{"compound": "monoclinic Lu4O3S3", "space_group": "Cm", "method": "GGA-PBE", "mean atomic volume [Å³/atom]": 20.5}
{"compound": "anti-NiAs-type NbN", "system": "+1% (0001) biaxial strain", "lab value": "unstrained NbN (P63/mmc): volume = 10.55 Å³/atom (diffraction)", "method": "GGA-PBEsol", "mean atomic volume [Å³/atom]": 10.6}
{"compound": "Co2SiO4", "space_group": "Fd-3m", "system": "+2% uniaxial strain along [001]", "lab value": "unstrained Co2SiO4 (Pnma): volume = 10.57 Å³/atom (diffraction)", "method": "MACE-MPA-0 (machine-learned potential)", "mean atomic volume [Å³/atom]": 10.1}
{"compound": "SnO2", "space_group": "P3221", "lab value": "SnO2 (P42/mnm): volume = 11.92 Å³/atom (diffraction)", "method": "PET-MAD-S 1.6 (machine-learned potential)", "mean atomic volume [Å³/atom]": 16.8}
{"compound": "Ta2O5", "space_group": "Cmmm", "system": "+1% biaxial strain in the (100) plane", "lab value": "unstrained Ta2O5 (Pmmm): volume = 12.73 Å³/atom (diffraction)", "method": "PET-OMAD-S (machine-learned potential)", "mean atomic volume [Å³/atom]": 14.0}
{"compound": "rhombohedral AgAlO2", "space_group": "R-3m", "lab value": "AgAlO2 (P63/mmc): volume = 11.09 Å³/atom (diffraction)", "method": "GGA-PBEsol", "mean atomic volume [Å³/atom]": 10.4}
{"compound": "trigonal Mo2Re2SSe7", "space_group": "P3m1", "system": "6 GPa", "method": "r2SCAN+D3(BJ)", "mean atomic volume [Å³/atom]": 18.2}
{"compound": "BaRu2As2", "space_group": "I4/mmm", "system": "at 20 GPa", "method": "GGA-PBEsol", "mean atomic volume [Å³/atom]": 17.3}
{"compound": "tetragonal GeTi3O8", "space_group": "P-4m2", "method": "GGA-PBE", "mean atomic volume [Å³/atom]": 11.6}
{"compound": "hexagonal Ti3Al", "space_group": "P6_3/mmc", "system": "-1.5% (0001) biaxial strain", "lab value": "unstrained Ti3Al (P63/mmc): volume = 16.72 Å³/atom (300 K, diffraction)", "method": "GGA-PBEsol", "mean atomic volume [Å³/atom]": 15.7}
{"compound": "hexagonal Pt2Si", "space_group": "P6_3/mmc", "system": "16 GPa", "lab value": "Pt2Si (I4/mmm) at ambient pressure: volume = 15.49 Å³/atom (diffraction)", "method": "GGA-PBEsol", "mean atomic volume [Å³/atom]": 13.5}
{"compound": "monoclinic PtPdAu2", "space_group": "P2/m", "system": "uniaxial [100] strain of +1.5%", "method": "PET-MAD-S 1.6 (machine-learned potential)", "mean atomic volume [Å³/atom]": 16.3}